Calculated properties

SnTaO3 (C2) / HSE06 (remark: doubtful: the gap is so narrow that the bands may be crossed or inverted) / theoretical smallest direct gap 0.292 eV
Ba₄AsTe₂Br (I4/mmm) / PBEsol0 / theoretical smallest direct gap 2.112 eV
CaGaAsO (P6₃mc), under +2.25% shear between [0001] and [11̄00] / SCAN+rVV10 / theoretical smallest direct gap 1.904 eV
Ga₃Al₂P₄Sb (Imm2) / GW (G0W0@r²SCAN) / theoretical smallest direct gap 1.677 eV
LN-type zinc tin trioxide, [11̄00] axis strained uniaxially by +2.4% / DSH / theoretical smallest direct gap 3.951 eV [observed: unstrained ZnSnO3 (R3c): band gap = 3.4 eV]
α-copper(I) gallium oxide / HSE06 / theoretical smallest direct gap 3.793 eV / hole mass (harmonic mean over directions) 2.314 m_e [observed: CuGaO2 (Pna21): band gap = 1.47 eV (powder, diffuse reflectance absorption edge)]
AuC₂N₃ (Cmcm) / rev-vdW-DF2 / theoretical smallest direct gap 2.189 eV
KTlCdSnS₄ (I222) / TPSSh / theoretical smallest direct gap 3.398 eV
LaInS₃ (Cmc2₁) / HSE06+D3(BJ) / theoretical smallest direct gap 2.655 eV / median energy of the optical transitions 6.511 eV
cinnabar-type mercury(II) selenide / PBE0@PBE / theoretical smallest direct gap 2.040 eV [observed: HgSe (F-43m): band gap = 0.0 eV (zero-gap material)]
C₂H₆Hg (P2₁/c), at p = 2 GPa / HSE06+D3 / theoretical smallest direct gap 5.094 eV / hole mass (harmonic mean over directions) 1.619 m_e
double perovskite Sr2AlTaO6 (Fm-3m), +1.5% biaxial strain in the (110) plane / HSE06 / theoretical smallest direct gap 4.649 eV / median energy of the optical transitions 10.46 eV